HSE06 gives Ba5SnS6 in C2/m (-3% biaxial strain in the (100) plane) a volume of 30 Å³ per atom.

PET-OMat-S (machine-learned potential) predicts that NpMn2Si2 in P4/mmm has a volume of 15 Å³ per atom.

PET-MAD-S 1.6 (machine-learned potential) gives V3Zn2 in I4/mmm (+0.5% uniaxial strain along [110]) a volume of 13 Å³ per atom.

LDA gives rhombohedral Rb3SbSeTe3 in R3m a volume of 37 Å³ per atom.

PET-OMat-S (machine-learned potential) predicts that orthorhombic Hf6ZnAl5 in Cmmm has a volume of 19 Å³ per atom.

r2SCAN+SOC gives monoclinic Al2W2O7 in C2/m (at 5 gigapascals) a volume of 11 Å³ per atom.

PET-OMAD-S (machine-learned potential) predicts that monoclinic Ge10SiC in Cm (at 4 gigapascals) has a volume of 19 Å³ per atom.

r2SCAN predicts that monoclinic ordered In0.25Al0.5Ga0.25P0.75As0.25 in Pm has a volume of 22 Å³ per atom.

HISS predicts that V in Im-3m (+0.75% uniaxial strain along [111]) has a volume of 13 Å³ per atom. Experimentally, unstrained V (Im-3m) has a volume of 13.88 Å³/atom (diffraction).

r2SCAN gives tetragonal ordered PbS0.375Se0.5Te0.125 in P4/mmm a volume of 29 Å³ per atom.

rev-vdW-DF2 gives cubic PbH4 in I-43m (remark: doubtful: two programs disagree under rev-vdW-DF2) a volume of 18 Å³ per atom.

BEEF-vdW predicts that Ru3CuPtNi7 in Pmmm has a volume of 12 Å³ per atom.

PET-OMat-S (machine-learned potential) predicts that Ca4As2HBr in R3m (R3m order with 20% unlike pairs) has a volume of 27 Å³ per atom.

PBEsol predicts that rhombohedral SrZrSb2 in R-3m has a volume of 29 Å³ per atom.

PBEsol gives orthorhombic Re5Si in Cmmm a volume of 14 Å³ per atom.

rVV10 predicts that rhombohedral HfNbZrS6 in R3 has a volume of 22 Å³ per atom.

MACE-MPA-0 (machine-learned potential) predicts that orthorhombic AuGa2 in Cmce has a volume of 20 Å³ per atom. In experiments on AuGa2 (Fm-3m), the volume is 18.57 Å³/atom (diffraction).

EAM (force field) gives monoclinic Ag7Cu in C2/m a volume of 16 Å³ per atom.

MACE-MPA-0 (machine-learned potential) predicts that tetragonal Y5NiSe4 in I4/m (+2.4% (001) biaxial strain) has a volume of 25 Å³ per atom.

PBEsol gives rhombohedral Rb4TlH5 in R-3m a volume of 24 Å³ per atom.

PBEsol gives tetragonal ScAg2O4 in I41/a a volume of 11 Å³ per atom.

r2SCAN gives Sr5Pt2Sn in I4/mcm a volume of 33 Å³ per atom.

HSE06 predicts that tetragonal Ni5Co2Sn in I4/mmm (at 10 gigapascals) (remark: doubtful) has a volume of 11 Å³ per atom.

HSE06+D3(BJ) predicts that TiNAt in Pmmn has a volume of 20 Å³ per atom.

PBEsol predicts that Nb3B4 in Immm (+2.4% biaxial strain in the (010) plane) has a volume of 11 Å³ per atom. Experiment gives unstrained Nb3B4 (Immm) a volume of 10.97 Å³/atom (diffraction).

HSE06 predicts that Ge-III has a volume of 21 Å³ per atom. When it is measured, the volume is 20.45 Å³/atom (diffraction).

PBEsol predicts that orthorhombic HfCuGa2 in Cmcm (at 2 gigapascals) has a volume of 15 Å³ per atom.

HSE03 predicts that wurtzite HgS has a volume of 26 Å³ per atom. When HgS (F-43m) is measured, the volume is 25.05 Å³/atom (diffraction).

r2SCAN+rVV10 predicts that tetragonal TaCo4Al3 in I4/mmm has a volume of 12 Å³ per atom.

PBEsol gives rocksalt YP in Fm-3m a volume of 22 Å³ per atom. When it is measured, the volume is 22.69 Å³/atom (diffraction).

r2SCAN+D3(BJ)+SOC predicts that tetragonal Au4CuBi4 in I-42m (at 6 gigapascals) has a volume of 22 Å³ per atom.

PBEsol gives tetragonal Nd2FeNiO6 in P4/mmm a volume of 11 Å³ per atom.